Computed values

Within DFT (r2SCAN), the (21-30) surface of ScMoSi (P-62m) is found to have an E_surf of 2.09 J m⁻².
Within DFT (PBEsol), the (10-10) face of Sc₃Si₅ (P-62m, #189) is found to have an electron work function of 4.08 eV.
The (110) face of BaAgIn₄ (Cmcm, #63) was studied in DFT (r2SCAN), where its electron work function equals 3.14 eV.
Within r2SCAN+rVV10, Cd₂P₃Cl (C2/c, #15) is found to have a volume of 22.1 Å³/atom. In experiments on Cd2P3Cl (Cc), the volume is 22.13 Å³/atom (diffraction).